DFT results

Crystal, Space group, Case, Functional, Average volume per atom [Å³ per atom], lab value
CsCl-type SnTe, -, at a pressure of 2 GPa, DFT-PBEsol, 26.7, SnTe (Fm-3m) at ambient pressure: volume = 31.11 Å³/atom (diffraction)
hexagonal CuAlS2, P6_3/mmc, -, DFT-PBEsol, 18.2, CuAlS2 (I-42d): volume = 18.38 Å³/atom (diffraction)